yttrium iron fluoride YFeF6 in Fm-3m, (001)-oriented surface, 4.1 Å slab by PET-OMat-S (machine-learned potential) => surface energy 0.70 J/m²
HgCdSeTe in R3m, neutral mercury vacancy, calculated in a cell of 28 atoms by r2SCAN meta-GGA => mean outward shift of the defect site's first shell of neighbours -0.134 Å, largest shift of a host atom 0.253 Å
Cd3Pb3S4Se2 in Cm, neutral sulfur-on-selenium antisite defect (next to 3 Cd and 1 Pb), calculated in a cell of 36 atoms by r²SCAN0 => calculated widest gap near the Fermi level 2.624 eV, calculated gap between filled and empty levels 2.624 eV
zinc vanadium oxide Zn2VO4 in C2/m by optB88-vdW => density of states within about 0.2 eV of the Fermi level 0.376 states/eV per atom, spin polarisation near the Fermi level 100 %, largest spin moment on one atom 0.981 μB
SrTiVO5 in C2/c by HSE06 hybrid DFT (remark: doubtful: differences from other cells or methods may come from unequal k-meshes, smearings or other settings) => largest spin moment on one atom 0.771 μB
sodium yttrium thallium chloride NaYTl2Cl6 in R-3, (11-20)-oriented surface, 7.5 Å slab by GGA-PBEsol => surface energy 0.24 J/m²
cubic magnesium dioxide, boron at the oxygen position, 1 in every 32 substituted by DFT-LDA => net spin moment of the cell 1 μB, largest spin moment on one atom 0.151 μB
Fe-Co-Al compound Fe2CoAl4 in I4/mmm, tin at the aluminum position, 1 in every 16 substituted by r2SCAN meta-GGA (remark: doubtful: the average over energy may be far from the value at the Fermi level itself, and can even change the other way) => density of states within about 0.4 eV of the Fermi level 0.564 states/eV per atom
Sr-Mg-Al-Sn compound SrMgAlSn2 in I-4m2 by HSE06 hybrid DFT => density of states within about 0.4 eV of the Fermi level 0.296 states/eV per atom
Co-In-Al compound Co4InAl3 in Pmmm by GGA-PBEsol => calculated band gap 0.00 eV
bismuth indium selenide Bi3InSe6 in P21/m, (010)-oriented surface, 4.1 Å slab by DFT-LDA => calculated band gap 1.11 eV; vs experiment: Bi1.5In0.5Se3 (alloy, R-3m): band gap = 0.6 eV (film, optical)
Tm-Hg compound TmHg in Pm-3m by optPBE-vdW => magnetic moment 0.63 μB per atom
CuBSTe in I212121 by HSE06 hybrid DFT => density 5.487 g/cm³, mean distance to the nearest neighbour 2.144 Å, lattice constant a 5.187 Å, lattice constant b 5.662 Å, lattice constant c 9.646 Å, mean distance from Te to its 2 nearest neighbours 2.269 Å
HgCu2SiS4 in I-42m by HSE06 hybrid DFT => density 5.151 g/cm³, mean distance to the nearest neighbour 2.241 Å, lattice constant a 5.471 Å, lattice constant c 10.43 Å, mean distance from S to its 4 nearest neighbours 2.342 Å; vs experiment: HgCu2SiS4 (wurtz-stannite, Pmn21): density = 5.218 g/cm³ (300 K, X-ray)
Sc2O2ClBr in Pmm2, ultrathin sheet, 3-layer by HSE06+D3 (remark: doubtful) => electron affinity 3.53 eV
Ba-Mg-Al compound Ba2Mg3Al in R-3m, neutral barium-on-magnesium antisite defect, relative to the pure elements, supercell of 24 atoms by r2SCAN meta-GGA => formation energy 0.62 eV
RhCaGeSi2 in I4mm, (100)-oriented surface, 8.3 Å slab by r2SCAN meta-GGA => work function 4.02 eV
ScRbSe2O6 in P63mc by HSE06 hybrid DFT => calculated widest gap near the Fermi level 6.014 eV, calculated gap between filled and empty levels 6.014 eV; vs experiment: optical gap = 4.9 eV (298 K, UV-vis diffuse reflectance)
HZnOF in Pnma, Al substituting for Zn, 1 in 8 by HSE06 hybrid DFT => calculated widest gap near the Fermi level 4.338 eV, calculated gap between filled and empty levels 0.000 eV; vs experiment: undoped HZnOF (Pna21): optical gap = 3.25 eV (298 K, indirect transition assumed in Tauc analysis, UV-Vis Tauc plot)
BaZrP2 in R-3m, (11-20) surface, 5.9 Å film by PET-OMAD-S (machine-learned potential) => surface energy 0.96 J/m²
Bi2SSe2 in Pnma, (001)-oriented surface, 17.3 Å slab by GGA-PBEsol => electron affinity 4.39 eV
titanium(IV) selenide in R-3m, ultrathin sheet, 3-layer by LDA (VWN) => density of states within about 0.2 eV of the Fermi level 0.307 states/eV per atom
rubidium cobalt nickel sulfide Rb2Co2NiS4 in Fmmm by SevenNet-l3i5 (machine-learned potential) (remark: doubtful: it relaxed to a cell whose proportions differ from the given one's by over 8%) => volume 24.0 Å³ per atom
tin platinum sulfide Sn4PtS10 in P-3m1, antimony at the sulfur position (site 3 of 5), 1 in every 30 substituted by r²SCAN+rVV10 => substitution energy 2.46 eV